First-principles data

[PBEsol] EuFe2P2 (I4/mmm): unit-cell parameter a = 3.784 angstrom, c = 9.963 angstrom [lab value: a = 3.818 Å (tetragonal ThCr2Si2 type, powder, diffraction)]
[r2SCAN+rVV10] molybdite (MoO3), manganese-for-molybdenum substitution (MnMo), 12.5% Mn: unit-cell parameter a = 13.60 angstrom, cell length b = 3.659 angstrom, c = 3.916 angstrom, doped-site bond distance d_avg, averaged over the 4 nearest neighbours = 1.737 angstrom, volume change per atom = -1.464 %
[r2SCAN] YPt3As (I4mm), nickel-for-platinum substitution (NiPt) (8-fold site), 1 in 15: unit-cell parameter a = 4.013 angstrom, c = 11.21 angstrom, doped-site bond distance d_avg, averaged over the 8 nearest neighbours = 2.659 angstrom, volume change per atom = -1.118 %
[r2SCAN] BaPt2P (I41/amd), arsenic-for-phosphorus substitution (AsP), 1 in 8: unit-cell parameter a = 5.248 angstrom, c = 15.30 angstrom, doped-site bond distance d_avg, averaged over the 4 nearest neighbours = 2.439 angstrom, volume change per atom = 0.690 %
[r2SCAN] Hf5TiN6 (P2/m), oxygen-for-nitrogen substitution (ON) (site 4 of 4), 1 in 12: unit-cell parameter a = 5.503 angstrom, cell length b = 3.178 angstrom, c = 7.760 angstrom, doped-site bond distance d_avg, averaged over the 6 nearest neighbours = 2.334 angstrom, volume change per atom = 0.160 %
[r2SCAN] Al3BN2P2 (P3m1): unit-cell parameter a = 3.299 angstrom, c = 11.14 angstrom
[r2SCAN] Nb3GaC (Cmcm): unit-cell parameter a = 3.290 angstrom, cell length b = 10.73 angstrom, c = 8.423 angstrom
[r2SCAN] ordered TiTa0.5Nb0.5N2 (I4/mmm): unit-cell parameter a = 4.333 angstrom, c = 8.635 angstrom
[HSE06] KHO (P21/c), Cs substituting for K, 1 in 24 (remark: doubtful: the cells may differ in a second way, such as a distortion that only some of them made, so their differences needn't come from the stated change): unit-cell parameter a = 5.776 angstrom, c = 7.975 angstrom, volume change per atom = 1.412 %
[r2SCAN] Nb2Fe (I4/mcm): unit-cell parameter a = 5.999 angstrom, c = 5.184 angstrom, density = 8.605 g/cm^3, avg. NN distance r_NN = 2.590 angstrom, minimum atomic pair distance r_min = 2.590 angstrom
[r2SCAN] KSO4 (P-1): unit-cell parameter a = 5.088 angstrom, cell length b = 5.538 angstrom, c = 7.040 angstrom [lab value: a = 5.115 Å (single crystal, single-crystal X-ray diffraction, on the paper's own axes)]
[r2SCAN] ScCrS3 (R-3): unit-cell parameter a = 6.246 angstrom, c = 16.94 angstrom
[PBEsol] Pd4Cu (Fmmm): unit-cell parameter a = 3.841 angstrom, cell length b = 3.842 angstrom, c = 18.89 angstrom, density = 11.65 g/cm^3, avg. NN distance r_NN = 2.648 angstrom, mean nearest-neighbour (NN) distance of palladium for a coordination number of 12 = 2.718 angstrom
[HSE06] Fr2TlTaO4 (Imm2): unit-cell parameter a = 6.416 angstrom, cell length b = 9.304 angstrom, c = 7.118 angstrom
[r2SCAN] Ba3Ta2O7 (I4/mmm): unit-cell parameter a = 4.079 angstrom, c = 21.69 angstrom
[r2SCAN] K2SnSeTe (P21/m): unit-cell parameter a = 9.202 angstrom, cell length b = 4.480 angstrom, c = 9.788 angstrom, lattice parameter β (conventional cell) = 102.4 degrees
[HSE06] Rb2ReCl6 (Fm-3m) (remark: not the ground state): unit-cell parameter a = 10.21 angstrom, density = 3.557 g/cm^3, avg. NN distance r_NN = 2.639 angstrom, minimum atomic pair distance r_min = 2.360 angstrom [lab value: a = 9.974 Å (290 K, powder X-ray diffraction)]
[r2SCAN+D3(BJ)] WSnS4 (P-3m1), Cl substituting for S (site 3 of 4), 1 in 24: unit-cell parameter a = 3.379 angstrom, c = 24.54 angstrom, doped-site bond distance d_avg, averaged over the 3 nearest neighbours = 2.550 angstrom, volume change per atom = 0.426 %
[r2SCAN] Sc2NiAl8 (P4/mmm), zirconium-for-scandium substitution (ZrSc), 1 in 8: unit-cell parameter a = 4.110 angstrom, c = 10.69 angstrom, doped-site bond distance d_avg, averaged over the 12 nearest neighbours = 2.896 angstrom, volume change per atom = 0.000 %
[r2SCAN] Tl2Pd3Se4 (Fmmm): unit-cell parameter a = 6.258 angstrom, cell length b = 11.34 angstrom, c = 12.52 angstrom
[r2SCAN] Ag2CuAsSe4 (I-4): unit-cell parameter a = 5.974 angstrom, c = 10.91 angstrom
[r2SCAN] TiSi (Cmmm), niobium-for-titanium substitution (NbTi), 1 in 16: unit-cell parameter a = 3.617 angstrom, cell length b = 4.222 angstrom, c = 3.801 angstrom, doped-site bond distance d_avg, averaged over the 12 nearest neighbours = 2.774 angstrom, volume change per atom = 0.603 %
[r2SCAN] In5Ga2Sb7 (F222), tin-for-indium substitution (SnIn) (site 3 of 3), 1 in 15: unit-cell parameter a = 3.202 angstrom, cell length b = 8.112 angstrom, c = 57.09 angstrom, doped-site bond distance d_avg, averaged over the 6 nearest neighbours = 3.088 angstrom, volume change per atom = 0.072 %
[r2SCAN] half-Heusler LiMgN: unit-cell parameter a = 4.959 angstrom [lab value: a = 4.97 Å (filled zincblende)]